First-principles data

r²SCAN predicts that a (100)-oriented surface of orthorhombic NiCs2Po2 in Immm (7.9 Å film) has a workfunction of 2.0 eV.

HSE12s gives a (001) thin film of Ru6Ti5As (about 13 Å thick (on the ordered crystal's own axes), with Hf for the outermost Ti) a workfunction of 4.4 eV.

LDA predicts that a (010)-oriented surface of monoclinic La2C2O in C2/c (6.4 Å film) (remark: doubtful) has a workfunction of 2.2 eV.

HSE06 gives a (110)-oriented surface of tetragonal Au2Ni in I4/mmm (8.0 Å film) a workfunction of 5.1 eV.

PBEsol gives a (110)-oriented surface of tetragonal In3Te in P4/mmm (11.1 Å film) a workfunction of 4.1 eV.

r²SCAN predicts that a (110)-oriented surface of tetragonal Al3FeSc4 in P4/mmm (6.8 Å film) has a workfunction of 4.0 eV.

r²SCAN gives the (10-10) surface of MgYPd4Sn2 in R-3m (6.7 Å film) a workfunction of 3.8 eV.

r²SCAN predicts that a (010)-oriented surface of orthorhombic Cu4Pt2Co in Immm (5.4 Å film) has a workfunction of 4.9 eV.

r²SCAN gives a (010)-oriented surface of orthorhombic Ni3RhSi2 in Pmc21 (13.8 Å film) a workfunction of 4.6 eV.

r²SCAN predicts that a (10-10)-oriented surface of trigonal CuNi2Co2 in P-3m1 (6.4 Å film) has a workfunction of 4.3 eV.

In the lab, V (Im-3m) shows a work function of 4.3 eV. r²SCAN+D3(BJ)-ATM gives a (001)-oriented surface of cubic V (vanadium metal) in Pm-3n (11.2 Å film) a workfunction of 4.3 eV.

HISS gives a (100)-oriented surface of tetragonal CuRu4Nb3 in I4/mmm (8.8 Å film) a workfunction of 4.7 eV.

PBEsol predicts that a (11-20)-oriented surface of hexagonal Sn2CdMgK4 in P-6m2 (13.0 Å film) has a workfunction of 2.9 eV.

r²SCAN+SOC predicts that the (11-20) surface of Mg2Pd3Sn2 in R3m (11.2 Å film) has a workfunction of 4.3 eV.

PBEsol+SOC predicts that a (100)-oriented surface of tetragonal Cu2USi2 in I4/mmm (3.9 Å film) has a workfunction of 4.1 eV.

HSE12s predicts that a (11-20) film of KPtF6 (about 7 Å thick, with Cl for the outermost F) (remark: doubtful: this k-mesh is coarse for a metal) has a workfunction of 7.9 eV.

PBEsol gives the (110) surface of CoPtNi3 in I4mm (7.3 Å film) a workfunction of 5.1 eV.

PBEsol gives a (001)-oriented surface of orthorhombic Sn2ZnBa in Cmcm (7.1 Å film) a workfunction of 3.9 eV.

GAM gives a (110)-oriented surface of tetragonal Ni3Co2Fe3 in P4mm (5.2 Å film) a workfunction of 4.4 eV.

rVV10 gives a two-dimensional structure of monoclinic MoTaSe4 in Cm (2 layers) a workfunction of 5.4 eV.

HSE06 predicts that a (001) thin film of AlNi4 (about 7 Å thick, with In for the outermost Al) (remark: doubtful: the cells may be in different spin or electronic states, so their differences needn't come from the stated change) has a workfunction of 4.5 eV.

mBEEF gives a (110) film of MgScAu2 (about 9 Å thick, with Zn for the outermost Au) a workfunction of 4.0 eV.

HSE06 predicts that the (100) surface of Ir8Co in I4/mmm (4.0 Å film) has a workfunction of 4.8 eV.

LDA predicts that a (110)-oriented surface of tetragonal AlZnCuNi in P4mm (4.1 Å film) has a workfunction of 4.7 eV.

r²SCAN gives a (11-20)-oriented surface of hexagonal GaTa4GeC2 in P-6m2 (4.7 Å film) (remark: doubtful: the k-mesh, or the interpolation on it, may be too coarse) a workfunction of 4.0 eV.

r²SCAN gives a (110)-oriented surface of tetragonal Zn4Ag4Au5 in I4/m (14.2 Å film) a workfunction of 4.0 eV.

r²SCAN predicts that the (110) surface of TaRu2In in P4/mmm (6.7 Å film) has a workfunction of 4.6 eV.

PBEsol predicts that a (100)-oriented surface of tetragonal Sn2ZnBeAs4 in I-42m (5.8 Å film) has a workfunction of 4.6 eV.

MS-PBEl predicts that a (001)-oriented surface of cubic PtCaGe in P213 (12.9 Å film) has a workfunction of 3.7 eV.

HISS gives a (110)-oriented surface of tetragonal Cu4Pd5W in P4/mmm (5.9 Å film) a workfunction of 4.8 eV.

LDA predicts that a (100) thin film of AlGa3Zr3 (about 10 Å thick (on the ordered crystal's own axes), with Cd for the outermost Al) has a workfunction of 4.1 eV.

vdW-DF2 gives the (100) surface of Be2SnGeP4 in I-4 (7.9 Å film) a workfunction of 5.3 eV.